{"compound": "Ga2SeTe2", "space_group": "Cc, no. 9", "method": "LDA", "calculated band gap [eV]": 1.03, "observed": "Ga2SeTe2 (defect zincblende, vacancies without long-range order, F-43m): band gap = 1.27 eV (optical transmission and reflectance)"}
{"compound": "OsMgO4", "space_group": "Cmmm, no. 65", "method": "HSE12+SOC", "calculated band gap [eV]": 2.32}
{"compound": "Ag4Sc", "space_group": "I4/m, no. 87", "system": "Pb-for-Ag substitution, 25% Pb doping", "method": "BLYP", "remark": "doubtful: the average over energy may be far from the value at the Fermi level itself, and can even change the other way", "density of states within about 0.4 eV of the Fermi level [states/eV per atom]": 0.468}
{"compound": "AlCu2Ni", "space_group": "I-4m2, no. 119", "system": "neutral antisite Al on the Ni sublattice, 32 atoms per supercell, pure elements as reference", "method": "HSE06", "remark": "doubtful: it includes the strain energy of another functional's geometry", "formation energy [eV]": 0.43}
{"compound": "AuLiP2", "space_group": "Cc, no. 9", "system": "Cu-for-Au substitution, sublattice concentration 1/10", "method": "r²SCAN+SOC", "remark": "doubtful: it includes the strain energy of another functional's geometry", "substitution energy [eV]": 0.63}
{"compound": "CrTiHfSi2", "space_group": "Cmmm, no. 65", "method": "r²SCAN", "volume [Å³ per atom]": 15.0}
{"compound": "Al6Fe5", "space_group": "Immm, no. 71", "system": "(001) surface, 17.7 Å thick film", "method": "PBEsol", "density of states within about 0.2 eV of the Fermi level [states/eV per atom]": 0.760, "spin polarisation near the Fermi level [%]": -39.01, "largest spin moment on one atom [μB]": 1.981}
{"compound": "HfBeSi", "space_group": "P63/mmc, no. 194", "system": "(11-20) surface, 3.7 Å thick film", "method": "LDA", "calculated band gap [eV]": 0.00}
{"compound": "Ga2In2Se3Te", "space_group": "Pm, no. 6", "method": "r²SCAN+D3(BJ)", "bulk modulus [GPa]": 27}
{"compound": "Ta2FeS6", "space_group": "C2/m, no. 12", "system": "freestanding sheet, 1L nanosheet", "method": "r²SCAN+rVV10", "density of states within about 0.2 eV of the Fermi level [states/eV per atom]": 0.159, "spin polarisation near the Fermi level [%]": -14.54, "largest spin moment on one atom [μB]": 2.506}
{"compound": "AlFe2", "space_group": "P-3m1, no. 164", "system": "(0001) surface, 7.6 Å thick film", "method": "r²SCAN", "density of states within about 0.2 eV of the Fermi level [states/eV per atom]": 0.614, "spin polarisation near the Fermi level [%]": -48.91, "largest spin moment on one atom [μB]": 2.816, "orbital moment of the most magnetic element [μB]": 0.051}
{"compound": "AuV8", "space_group": "I4/mmm, no. 139", "method": "MACE-MPA-0 (machine-learned potential)", "formation energy [eV per atom]": -0.02}
{"compound": "AgAu5Sb", "space_group": "P4/mmm, no. 123", "system": "neutral Au monovacancy (10-fold site), 28 atoms per supercell, pure elements as reference", "method": "PBEsol", "formation energy [eV]": 0.54}
{"compound": "Al7CuPt4", "space_group": "R3m, no. 160", "system": "neutral antisite Cu on the Al sublattice (site 1 of 7), 48-atom simulation cell", "method": "BEEF-vdW", "density of states within about 0.4 eV of the Fermi level [states/eV per atom]": 0.389}
{"compound": "AlGa2CuSr", "space_group": "I-4m2, no. 119", "method": "MACE-MPA-0 (machine-learned potential)", "bulk modulus [GPa]": 55}
{"compound": "Al2Pt2Ba", "space_group": "P4/nmm, no. 129", "system": "neutral Pt self-interstitial, 30-atom simulation cell", "method": "optB88-vdW", "density of states within about 0.4 eV of the Fermi level [states/eV per atom]": 0.507}